Computed values

Zn₄GeSi₃As₈ (No. 81) was studied in LDA, where its density equals 4.996 g/cm³, its mean distance to the nearest neighbour equals 2.377 Å, its lattice constant a equals 5.564 Å, its lattice constant c equals 10.93 Å and its mean distance from the As site to its first shell of neighbours equals 2.388 Å.

RbW2O6 (Fd-3m) (+0.8% biaxial strain in the (001) plane) was studied in LDA, where its density equals 6.730 g/cm³, its mean distance to the nearest neighbour equals 2.061 Å, its shortest distance from O to its first shell of neighbours equals 1.917 Å, its longest distance from O to its first shell of neighbours equals 1.927 Å and its strain normal to the (001) plane equals -0.597 %.

ZnF2 (Pnma) (at 2.5 GPa) was studied in PBEsol, where its density equals 5.194 g/cm³, its mean distance to the nearest neighbour equals 1.934 Å and its shortest distance from Zn to another atom equals 1.898 Å. In the lab, ZnF2 (P42/mnm) at ambient pressure shows a density of 4.95 g/cm³ (298 K).

Within PBEsol, TaNb₃Sb₄ (No. 5) is found to have a density of 9.489 g/cm³, a mean distance to the nearest neighbour of 2.774 Å, a lattice constant a of 5.240 Å, a lattice constant b of 12.07 Å, a lattice constant c of 5.240 Å and a β of the conventional cell of 90.26 °.

Ta2NbP3 (P-62m) was studied in PBEsol, where its density equals 9.762 g/cm³, its mean distance to the nearest neighbour equals 2.520 Å, its lattice constant a equals 5.696 Å, its lattice constant c equals 6.631 Å and its mean distance from the P site to its 5 nearest neighbours equals 2.520 Å.

VNbO₄ (No. 119) (alternating spin-up and spin-down (101) planes) was studied in PBEsol, where its density equals 4.894 g/cm³ and its mean distance to the nearest neighbour equals 1.964 Å.

MgV₂O₄ (No. 63) was studied in PBE, where its density equals 4.688 g/cm³, its mean distance to the nearest neighbour equals 2.006 Å, its lattice constant a equals 2.823 Å, its lattice constant b equals 9.638 Å, its lattice constant c equals 9.904 Å and its shortest distance from V to another atom equals 1.966 Å. As measured, MgV2O4 (magnesiocoulsonite, spinel, Fd-3m) has a density of 4.31 g/cm³ (natural mineral).

Within PBEsol, Li8GeO6 (P63cm) is found to have a density of 2.669 g/cm³, a mean distance to the nearest neighbour of 1.883 Å, a lattice constant a of 5.483 Å, a lattice constant c of 10.71 Å and a mean distance from the Ge site to its 4 nearest neighbours of 1.770 Å. Experimentally, it has a = 5.501, c = 10.722 Å (diffraction).

Ru₅PdGe₂Si (No. 38) was studied in PBEsol, where its density equals 10.35 g/cm³, its mean distance to the nearest neighbour equals 2.412 Å, its lattice constant a equals 3.750 Å, its lattice constant b equals 10.99 Å, its lattice constant c equals 6.112 Å and its mean distance from the Ru site to its first shell of neighbours equals 2.637 Å.

Within PBEsol, ZrIrCo₅Ge₆ (No. 35) is found to have a density of 9.787 g/cm³, a mean distance to the nearest neighbour of 2.425 Å, a lattice constant a of 5.016 Å, a lattice constant b of 8.886 Å, a lattice constant c of 7.719 Å and a mean distance from the Ir site to its 10 nearest neighbours of 2.545 Å.

Within PBE, MgSn₃Zn₂O₆ (No. 156) is found to have a density of 5.012 g/cm³, a mean distance to the nearest neighbour of 2.086 Å, a lattice constant a of 3.390 Å, a lattice constant c of 20.21 Å and a mean distance from the Sn site to its 4 nearest neighbours of 2.490 Å.

NaAg₄Cl₅ (No. 12) was studied in PBE, where its density equals 4.722 g/cm³, its mean distance to the nearest neighbour equals 2.797 Å, its lattice constant a equals 13.13 Å, its lattice constant b equals 4.002 Å, its lattice constant c equals 9.700 Å and its β of the conventional cell equals 119.3 °.

Within PBEsol, La2RuAlO6 (P4/mmm) is found to have a density of 7.281 g/cm³, a mean distance to the nearest neighbour of 2.059 Å, a lattice constant a of 3.856 Å, a lattice constant c of 7.699 Å and a mean distance from the Ru site to its 6 nearest neighbours of 1.954 Å.

hexagonal YGaO₃ (No. 185) was studied in r²SCAN, where its density equals 5.583 g/cm³, its mean distance to the nearest neighbour equals 1.987 Å, its lattice constant a equals 6.053 Å, its lattice constant c equals 11.62 Å and its mean distance from the Y site to its 7 nearest neighbours equals 2.308 Å. Experiment gives it a = 6.065, c = 11.615 Å (hexagonal).

Ta₂RuN₃ (No. 189) was studied in PBE, where its density equals 12.47 g/cm³, its mean distance to the nearest neighbour equals 2.074 Å, its lattice constant a equals 5.174 Å, its lattice constant c equals 2.900 Å and its mean distance from the Ru site to its 3 nearest neighbours equals 2.035 Å.

Within PBEsol, CaNiCl5 (C2/c) is found to have a density of 2.950 g/cm³, a mean distance to the nearest neighbour of 2.307 Å, a lattice constant a of 10.39 Å, a lattice constant b of 6.939 Å, a lattice constant c of 9.466 Å and a β of the conventional cell of 114.4 °.